[r2SCAN+U] monoclinic MnAlZrO₅ (Cc): atomic volume = 10.8 Å³ per atom
[r²SCAN] Ba2CoN (I4/mcm): atomic volume = 28.4 Å³ per atom
[r²SCAN] CaZrSe3 (Pnma): atomic volume = 25.0 Å³ per atom
[r2SCAN+rVV10] La2BiS5 (Pbam): atomic volume = 23.3 Å³ per atom
[r2SCAN+rVV10] orthorhombic CaSnGe₆Se₈ (Immm): atomic volume = 23.1 Å³ per atom
[r²SCAN] monoclinic Ni₇B (C2/m): atomic volume = 9.9 Å³ per atom
[r²SCAN] cubic CaF₂ (Pn3̄m): atomic volume = 20.2 Å³ per atom [expt.: CaF2 (Fm-3m): volume 13.59 Å³/atom (diffraction)]
[r²SCAN] trigonal Na₂MnSc₂O₅ (P3m1): atomic volume = 11.8 Å³ per atom
[r2SCAN+rVV10] triclinic Mg₂MoSe₃ (P1): atomic volume = 21.3 Å³ per atom
[GGA-PBEsol] trigonal Ta₂Zn₄N (P3): atomic volume = 13.6 Å³ per atom
[r2SCAN+rVV10] triclinic ScAs₃S₆ (P1): atomic volume = 24.8 Å³ per atom
[r2SCAN+rVV10] cubic CuHgSbSe₃ (P2₁3): atomic volume = 27.9 Å³ per atom
[r²SCAN] hexagonal W₂Re₃C (P6̄m2): atomic volume = 13.6 Å³ per atom
[r²SCAN] AlGe3MoN5 (P-1): atomic volume = 12.3 Å³ per atom
[r2SCAN+rVV10] orthorhombic Ru₂AgP₃ (Cmc2₁), without spin polarization: atomic volume = 14.7 Å³ per atom
[vdW-DF3-opt2] tetragonal LaBiOSeS (P4/nmm): atomic volume = 23.8 Å³ per atom
[HSE06+D3] tetragonal (CH₄ON₂)₂(As₄O₆) (P4̄m2): atomic volume = 18.5 Å³ per atom
[r²SCAN] monoclinic LiSr₃OsO₆ (C2/c): atomic volume = 14.7 Å³ per atom
[r²SCAN] monoclinic Ba₂NiAs₂ (C2/m): atomic volume = 27.2 Å³ per atom
[r²SCAN] orthorhombic NbCoPd₇ (Imm2): atomic volume = 14.8 Å³ per atom
[r²SCAN] hexagonal CoB (P6̄m2): atomic volume = 8.2 Å³ per atom [expt.: CoB (Pnma): volume 7.86 Å³/atom (diffraction)]
[r²SCAN] monoclinic LuZrO₃F (P2₁): atomic volume = 12.0 Å³ per atom
[r2SCAN+rVV10] hexagonal KAuTe (P6₃/mmc): atomic volume = 30.3 Å³ per atom [expt.: volume 30.36 Å³/atom (diffraction)]
[r2SCAN+rVV10] monoclinic GeTaS₄ (C2/m): atomic volume = 22.2 Å³ per atom